DFT results

compound  symmetry  case  functional  result  measured
HfFe6Ge6  P6/mmm  -  PBE  ρ 8.774 g cm⁻³; mean nearest-neighbour (NN) spacing 2.522 Å; a 5.062 Å; c 8.096 Å; average of the 20 shortest interatomic distances from the Hf site 3.094 Å  a = 5.045, c = 8.032 Å (X-ray diffraction)
cubic BaSnO3  Pm-3m  -  PBE  ρ 6.871 g cm⁻³; mean nearest-neighbour (NN) spacing 2.268 Å; a 4.188 Å; average of the 8 shortest interatomic distances from the Ba site 2.962 Å  density = 7.238 g/cm³, a = 4.117 Å (cubic)
HfSnO4  P-4m2  -  PBEsol  ρ 8.939 g cm⁻³; mean nearest-neighbour (NN) spacing 2.038 Å; a 3.558 Å; c 5.299 Å; average of the 2 shortest interatomic distances from the O site 2.038 Å  -
In4Al2As3Sb3  C2  -  r2SCAN  ρ 5.158 g cm⁻³; mean nearest-neighbour (NN) spacing 2.589 Å; a 18.50 Å; unit cell dimension b 6.205 Å; c 6.189 Å; angle β between the conventional lattice vectors a and c 90.54 °  -
NiPt  Pm-3m  -  PBE  ρ 15.84 g cm⁻³; mean nearest-neighbour (NN) spacing 2.585 Å; a 2.985 Å; shortest Pt nearest-neighbor distance 2.585 Å  -
InGaN2  P3m1  -  PBEsol  ρ 6.586 g cm⁻³; mean nearest-neighbour (NN) spacing 1.993 Å; a 3.354 Å; c 5.501 Å; average of the 4 shortest interatomic distances from the N site 2.059 Å  -
cubic perovskite BaTiO3  -  (001)-plane biaxial strain: +1.5%  PBEsol  ρ 6.012 g cm⁻³; mean nearest-neighbour (NN) spacing 2.161 Å; minimum first-shell distance around Ti 1.971 Å; maximum first-shell bond length around titanium 2.021 Å; strain component in the direction normal to (001) -0.990 %  unstrained BaTiO3 (cubic perovskite, Pm-3m): density = 6 g/cm³ (approximate)
Zn2HgS2Te  P3m1  -  PBEsol  ρ 6.081 g cm⁻³; mean nearest-neighbour (NN) spacing 2.431 Å; a 4.019 Å; c 10.21 Å; average of the 4 shortest interatomic distances from the Zn site 2.427 Å  -
GePb2C2  R3m  -  rVV10  ρ 7.549 g cm⁻³; mean nearest-neighbour (NN) spacing 2.116 Å; a 3.893 Å; c 51.38 Å; Pb-site bond distance averaged over the first neighbor shell 2.485 Å  -
SnZn3O4  P3m1  -  PBE  ρ 5.663 g cm⁻³; mean nearest-neighbour (NN) spacing 2.036 Å; a 3.334 Å; c 11.54 Å; average of the 4 shortest interatomic distances from the Sn site 2.353 Å  -
Ta4WHfC6  P3m1  -  PBE  ρ 14.18 g cm⁻³; mean nearest-neighbour (NN) spacing 2.232 Å; a 3.174 Å; c 15.54 Å; average of the 6 shortest interatomic distances from the Hf site 2.299 Å  -
SnCdSeTe  Pmm2  -  PBEsol  ρ 6.569 g cm⁻³; mean nearest-neighbour (NN) spacing 2.821 Å; a 4.340 Å; unit cell dimension b 5.755 Å; c 4.430 Å; average of the 4 shortest interatomic distances from the Cd site 2.848 Å  -
W3VSe6Te2  P3m1  -  PBE+D3(BJ)  ρ 8.875 g cm⁻³; mean nearest-neighbour (NN) spacing 2.557 Å; a 3.339 Å; c 25.80 Å; average of the 6 shortest interatomic distances from the V site 2.492 Å  -
PbAl2SnO6  P-3m1  -  PBE+D3(BJ)  ρ 6.448 g cm⁻³; mean nearest-neighbour (NN) spacing 1.941 Å; a 3.435 Å; c 12.00 Å; average of the 6 shortest interatomic distances from the Sn site 2.151 Å  -
KLuS2  R-3m  -  PBE  ρ 4.588 g cm⁻³; mean nearest-neighbour (NN) spacing 2.839 Å; a 3.976 Å; c 22.07 Å; average of the 6 shortest interatomic distances from the K site 3.190 Å  a = 3.947, c = 21.79 Å (α-NaFeO2 type, X-ray diffraction)
KNaGe7  P3m1  -  PBE  ρ 4.692 g cm⁻³; mean nearest-neighbour (NN) spacing 2.814 Å; a 6.284 Å; c 5.905 Å; Ge-site bond distance averaged over the first neighbor shell 2.997 Å  -
SrZn2As2  P-3m1  -  PBEsol  ρ 5.619 g cm⁻³; mean nearest-neighbour (NN) spacing 2.636 Å; a 4.182 Å; c 7.183 Å; average of the 4 shortest interatomic distances from the As site 2.535 Å  a = 4.223, c = 7.268 Å (powder X-ray diffraction)
BaSr2Nb3O9  P-3m1  -  r2SCAN  ρ 6.086 g cm⁻³; mean nearest-neighbour (NN) spacing 2.191 Å; a 5.743 Å; c 7.024 Å; average of the 6 shortest interatomic distances from the Nb site 2.030 Å  -
Ta3AlC2 MAX phase  -  -  r2SCAN  ρ 12.41 g cm⁻³; mean nearest-neighbour (NN) spacing 2.303 Å; a 3.090 Å; c 19.21 Å; Ta-site bond distance averaged over the first neighbor shell 2.202 Å  density = 12.2 g/cm³ (theoretical density from lattice parameters), a = 3.1, c = 19.2 Å (293 K, diffraction)
La2BiAlO6  Fm-3m  -  PBEsol  ρ 7.471 g cm⁻³; mean nearest-neighbour (NN) spacing 2.097 Å; a 8.154 Å; average of the 6 shortest interatomic distances from the Bi site 2.225 Å  -
CdSnO2  P4/mmm  -  PBE  ρ 7.196 g cm⁻³; mean nearest-neighbour (NN) spacing 2.462 Å; a 3.511 Å; c 4.924 Å; average of the 6 shortest interatomic distances from the Sn site 2.476 Å  -
CdSCl  P21/m  -  PBE+D3(BJ)  ρ 4.464 g cm⁻³; mean nearest-neighbour (NN) spacing 2.520 Å; a 4.060 Å; unit cell dimension b 4.723 Å; c 7.086 Å; average of the 2 shortest interatomic distances from the Cd site 2.569 Å  -
NaNbO2  R-3m  -  PBE  ρ 5.498 g cm⁻³; mean nearest-neighbour (NN) spacing 2.216 Å; a 2.956 Å; c 17.71 Å; shortest Nb nearest-neighbor distance 2.174 Å  -
FeB-type YCu  -  -  PBEsol  ρ 6.108 g cm⁻³; mean nearest-neighbour (NN) spacing 2.712 Å; a 7.060 Å; unit cell dimension b 4.418 Å; c 5.315 Å; average of the 2 shortest interatomic distances from the Cu site 2.612 Å  a = 7.094 Å (neutron diffraction, on the paper's own axes)